Calculated properties

compound, symmetry, case, experiment, functional, result
Hf3AuN, Pm-3m, -, -, MS2, density of states N(E) averaged over approximately EF ± 0.4 eV 0.549 states/eV per atom
rhombohedral Sc3TlB, R-3m, "Se substituting for B (Se_B), site fraction 1/7", -, DFT (r2SCAN), density of states N(E) averaged over approximately EF ± 0.4 eV 0.663 states/eV per atom
NiAs-type titanium monoselenide, P63/mmc, "Ca substituting for Ti (Ca_Ti), site fraction 1/18", -, HSE12s, density of states N(E) averaged over approximately EF ± 0.4 eV 0.494 states/eV per atom
orthorhombic ScTiN, Pnma, "neutral Sc-on-Ti antisite defect (Sc_Ti), 24 atoms per supercell", -, TM, density of states N(E) averaged over approximately EF ± 0.4 eV 0.759 states/eV per atom
Ti2IrPdCu2Al2, P-4m2, "Au substituting for Pd, 1 in 4", -, vdW-DF2, density of states N(E) averaged over approximately EF ± 0.4 eV 0.535 states/eV per atom
Ca4Sn2N, I41/amd, "O substituting for N, 1 in 4", -, DFT (r2SCAN), density of states N(E) averaged over approximately EF ± 0.4 eV 0.456 states/eV per atom
hexagonal Ti4GaC2Se, P-6m2, "Nb substituting for Ti (Nb_Ti) (site 2 of 2), site fraction 1/16", -, DFT (r2SCAN), density of states N(E) averaged over approximately EF ± 0.4 eV 0.321 states/eV per atom
D019 Fe3Ga, -, "Au substituting for Ga (Au_Ga), site fraction 1/6", -, DFT-LDA, density of states N(E) averaged over approximately EF ± 0.4 eV 1.075 states/eV per atom; electron spin polarization in an energy window around EF -13.41 %; total spin moment per cell 39.65 μB; maximum spin magnetic moment on a single atom 2.228 μB
rhombohedral Ti2CAs, R-3m, "Mn substituting for Ti (Mn_Ti), site fraction 1/14", -, DFT (PBEsol), density of states N(E) averaged over approximately EF ± 0.4 eV 0.639 states/eV per atom
antiperovskite Co3PdN, -, -, "Co3PdN (Pm-3m): ordered moment 1.2 μB (film, for Co, magnetometry)", hybrid DFT (HSE06), density of states N(E) averaged over approximately EF ± 0.4 eV 0.167 states/eV per atom; electron spin polarization in an energy window around EF -68.45 %; maximum spin magnetic moment on a single atom 2.009 μB
monoclinic Cu2TiTe3, P21/m, -, -, r²SCAN+SOC, density of states N(E) averaged over approximately EF ± 0.4 eV 0.273 states/eV per atom
cubic W6IrCo, Pm-3, "Au substituting for Ir (Au_Ir), site fraction 1/4", -, DFT (PBEsol), density of states N(E) averaged over approximately EF ± 0.4 eV 1.042 states/eV per atom; electron spin polarization in an energy window around EF -5.19 %; maximum spin magnetic moment on a single atom 0.515 μB
Ge2BiInTe5, P3m1, -, -, r²SCAN+SOC, density of states N(E) averaged over approximately EF ± 0.4 eV 0.284 states/eV per atom
tetragonal ScZn2Ga2, I4/mmm, "Si substituting for Ga (Si_Ga), site fraction 1/10", -, GAM, density of states N(E) averaged over approximately EF ± 0.4 eV 0.269 states/eV per atom
orthorhombic Yb5Cu2Cd, Fmmm, "Hf substituting for Yb (Hf_Yb) (3-fold site), site fraction 1/20", -, hybrid DFT (HSE06), density of states N(E) averaged over approximately EF ± 0.4 eV 0.556 states/eV per atom
Ti2InN MAX phase, -, -, -, HSE12s, density of states N(E) averaged over approximately EF ± 0.4 eV 0.369 states/eV per atom
triclinic CdBiSb, P1, "neutral Cd vacancy (V_Cd) (site 2 of 2), 36 atoms per supercell", -, hybrid DFT (HSE06), density of states N(E) averaged over approximately EF ± 0.4 eV 0.319 states/eV per atom
tetragonal CaScAu4, P4/mmm, -, -, hybrid DFT (HSE06), density of states N(E) averaged over approximately EF ± 0.4 eV 0.388 states/eV per atom
monoclinic GaAl3N2As2, Pm, "neutral Ga vacancy (V_Ga), 32 atoms per supercell", -, DFT (PBEsol), density of states N(E) averaged over approximately EF ± 0.4 eV 0.206 states/eV per atom
trigonal Co3Pt2NiSi3, P3m1, "In substituting for Si (In_Si) (next to 7 Co and 1 Pt), site fraction 1/12", -, hybrid DFT (HSE06), density of states N(E) averaged over approximately EF ± 0.4 eV 0.322 states/eV per atom
hexagonal Mg3Pt2Sn2, P63/mmc, "Cu substituting for Mg (Cu_Mg) (11-fold site), site fraction 1/18", -, DFT (r2SCAN), density of states N(E) averaged over approximately EF ± 0.4 eV 0.293 states/eV per atom
LaYRu2Si2, P4mm, -, -, MGGAC, density of states N(E) averaged over approximately EF ± 0.4 eV 0.589 states/eV per atom
D022 VPt3, I4/mmm, -, "VPt3 (phase not stated): ordered moment 1 μB (for V, 1.7 K, atomically ordered)", DFT-LDA, density of states N(E) averaged over approximately EF ± 0.4 eV 0.977 states/eV per atom; electron spin polarization in an energy window around EF 15.87 %; maximum spin magnetic moment on a single atom 0.518 μB
orthorhombic Zr3Pt2PdAlIn2, Amm2, -, -, r²SCAN+rVV10, density of states N(E) averaged over approximately EF ± 0.4 eV 0.362 states/eV per atom